r2SCAN predicts that Ba2OsGaO6 (barium osmium gallium oxide) [Fm-3m] (remark: not the ground state) has a highest spin moment of any atom of 1.355 Bohr magnetons.
PBE gives MnO (manganese(II) oxide) [R-3m] a highest spin moment of any atom of 4.216 Bohr magnetons. Measurements on it find an ordered moment of 4.7 μB (NaCl type, rhombohedrally distorted, for Mn).
PBE+U predicts that CrTaO4 (chromium tantalate) [Pmn21] (ferromagnetically ordered) has a highest spin moment of any atom of 3.013 Bohr magnetons.
PBE predicts that GdInN2 (gadolinium indium nitride) [R-3m] ((0001) in-plane biaxial strain of +3%) has a highest spin moment of any atom of 6.753 Bohr magnetons, an energy difference ΔE with respect to the unstrained lattice of 23.97 meV atom⁻¹ and a ⟨σ∥⟩ (tension positive) of 8.760 GPa.
LDA predicts that Ca3Mn2O7 (calcium manganese oxide) [Cmcm] (under biaxial strain of -3.6% in the (001) plane, other dimensions fixed) has a highest spin moment of any atom of 2.700 Bohr magnetons.
PBEsol predicts that SrMnBi2 [P4/nmm] has a highest spin moment of any atom of 3.717 Bohr magnetons. As measured, SrMnBi2 (I4/mmm) has an ordered moment of 3.75 μB (single crystal, for Mn, 10 K, single-crystal neutron diffraction).
r2SCAN predicts that Sr3CaCr4O12 (strontium calcium chromium oxide) [Pm] has a highest spin moment of any atom of 1.940 Bohr magnetons.
PBE+U predicts that BaGd2B18 (barium gadolinium boride) [P4/mmm] has a highest spin moment of any atom of 6.890 Bohr magnetons.